* C7 Ge3 Si4 (space group R3m): MACE-MPA-0 (machine-learned potential) lowest optical phonon at the zone centre (negative if imaginary) 82.38 cm⁻¹
* Au2 P1 Rb1 Se4 (space group I222), at 1.5 GPa: DFT (r2SCAN) volume 27.5 Å³ per atom
* RbLiCdO2 (space group P3m1): AFQMC cohesive energy 3.271 eV/atom
* C3 Ti2 W2 (space group I4/mmm): hybrid DFT (HSE06) (remark: doubtful: it includes the strain energy of another functional's geometry) energy of formation -0.42 eV per atom
* As2 Cu2 Y1 (space group P-3m1): PET-OMat-S (machine-learned potential) energy of formation -0.60 eV per atom
* Ag4 Au2 Ca1 Sr1 Y4 (space group Imm2): hybrid DFT (HSE06) energy of formation -0.49 eV per atom
* Li2BaS2 (space group I4/mmm): DD-r2SCANH theoretical smallest direct gap 3.531 eV
* AgSeF6 (space group Fm-3m), on the lattice of AgTeF6: DFT (LDA) lowest optical phonon at the zone centre (negative if imaginary) 73.13 cm⁻¹
* Al2In2P3As (space group P3m1): BEEF-vdW (remark: without LO-TO splitting) top optical phonon 422 cm⁻¹
* K1 Na1 Se1 (space group F-43m): PET-OMAD-S (machine-learned potential) transverse speed of sound in a polycrystal 1.670 km/s, elastic Debye temperature 176.5 K
* ilmenite-type MgSnO3 (space group R-3): LDA (VWN) theoretical band gap 2.78 eV [lab value: MgSnO3 (phase not stated): optical gap = 3.38 eV (film, direct allowed, spray-deposited from 1:1 Mg:Sn solution, annealed at 500 C, Tauc plot)]
* CsCl-type RhAl, -1% (111) biaxial strain: hybrid DFT (HSE06) density of states within about 0.2 eV of the Fermi level 0.170 states/eV per atom, mean Fermi velocity 8.045 10⁵ m/s, energy relative to the unstrained cell 3.300 meV/atom, mean in-plane stress, positive in tension -4.216 GPa
* In3 V1 Zr2 (space group R-3m): PBEsol+SOC density of states within about 0.2 eV of the Fermi level 0.820 states/eV per atom, largest spin moment on one atom 1.022 μB, largest orbital moment on one atom, in size 0.050 μB
* Mg2 Se1 Te1 (space group R3m), -1.2% (0001) biaxial strain: v2-sregTM theoretical smallest direct gap 2.110 eV
* Ge1 Pb1 Si2 Sn4 (space group Cm), +3% (001) biaxial strain: DFT (LDA) (remark: without LO-TO splitting) top optical phonon 349 cm⁻¹
* C2 Mo1 W1 (space group Pmm2): DFT (r2SCAN) volume 10.4 Å³ per atom
* Cd5 O1 Se4 (space group I-4m2): hybrid DFT (HSE06) energy of formation -0.76 eV per atom
* I1 O2 Pb1 Sb1 (space group P2_1/m): DD-PBE0+SOC theoretical band gap 3.09 eV [lab value: I1 O2 Pb1 Sb1 (alloy, I4/mmm): band gap = 2.48 eV (UV/Vis diffuse reflectance)]
* Cu4 Y1 Zn2 (space group I4/mmm): GAM density of states within about 0.4 eV of the Fermi level 0.449 states/eV per atom
* Ba1 Mg1 N12 (space group F222): DFT (PBEsol) theoretical band gap 3.10 eV
* Cd2 Ra1 Sb2 (space group P-3m1): DFT (PBEsol) density of states within about 0.2 eV of the Fermi level 0.046 states/eV per atom
* Ge2 Si1 Sn1 (space group Pmm2), under uniaxial strain of -2.4% in the [100] direction: DFT (r2SCAN) energy relative to the unstrained cell 5.555 meV/atom, uniaxial stress, positive in tension -2.803 GPa
* Si4GeC3 (space group P-43m), +1.6% biaxial strain in the (001) plane: rMS-RPBEl volume 13.1 Å³ per atom
* Ag6 Ba2 Pb1 Sn1 (space group Amm2): optB86b-vdW (remark: doubtful: it includes the strain energy of another functional's geometry) energy of mixing from BaAg3Sn and BaAg3Pb in the I4mm structure -2.639 meV/atom
* Ni2 Sc1 Zr1 (space group P4/mmm): MACE-MPA-0 (machine-learned potential) energy of formation -0.43 eV per atom
* SiO2 (space group Ama2): DFT (r2SCAN) shear modulus (Hill average) 31.42 GPa, Young's modulus (Hill average) 66.99 GPa, Poisson's ratio (Hill average) 0.066, longitudinal speed of sound in a polycrystal 5.566 km/s, transverse speed of sound in a polycrystal 3.793 km/s [lab value: SiO2 (amorphous): Young's modulus = 70 GPa (bulk), Poisson's ratio = 0.17, transverse speed of sound = 3.76 km/s; SiO2 (amorphous, fused silica): shear modulus = 31.4 GPa; SiO2 (amorphous, vitreous silica): longitudinal speed of sound = 5850 m/s (ultrasonics)]
* θ-MnN (space group I4/mmm), under uniaxial strain of +1.5% in the [110] direction: MACE-MPA-0 (machine-learned potential) (remark: doubtful) highest zone-centre vibration of the computed cell 322.3 cm⁻¹, energy relative to the unstrained cell 0.873 meV/atom, uniaxial stress, positive in tension 2.007 GPa
* Al2 S2 Se2 Zn1 (space group P2): MN15-L theoretical band gap 2.93 eV
* La1 S2 (space group C2/m): DFT (PBEsol) lowest optical phonon at the zone centre (negative if imaginary) 70.53 cm⁻¹
* Hf1 Pd2 (space group I4/mmm): RPA@r2SCAN energy of formation -0.82 eV per atom
* NbZrTi2N4 (space group Pmm2): DFT (PBEsol) energy of formation -1.68 eV per atom
* cubic perovskite BaRuO3 (space group Pm-3m): DFT (LDA) (remark: doubtful) net moment 0.17 μB per atom [lab value: saturation moment per atom = 0.16 μB (3C cubic perovskite)]